First-principles data

## MoSSe in P-1, triclinic, tin atom occupying a molybdenum lattice site (site 1 of 2), on 1 of 8 sublattice sites
PBE+D3(BJ) results
remark: doubtful: the moment doesn't fit the electron count, so bands are partly filled on this k-mesh
calculated widest DOS gap near the Fermi level E_F: 0.318 eV
calculated ε(lowest unoccupied) − ε(highest occupied): 0.000 eV
measured: MoSSe (P3m1): optical gap = 1.68 eV (film, 1 layer, photoluminescence)

## SnGe2SeTe2 in P3m1, trigonal
MACE-MPA-0 (machine-learned potential) results
elastic constant C44: 14.34 GPa
ν (Hill average): 0.304
aggregate compressional wave velocity V_P: 2.892 km/s
polycrystalline shear wave velocity: 1.534 km/s
elastic-constant Debye temperature T_D: 166.8 K

## Si2CN4 in Aea2, (100) surface, 5.5 Å film
PBE results
E_vac − E_CBM: 2.69 eV

## rock-salt PbS in Fm-3m, (001) surface, 8.8 Å film
LDA results
surface energy σ: 0.38 J/m2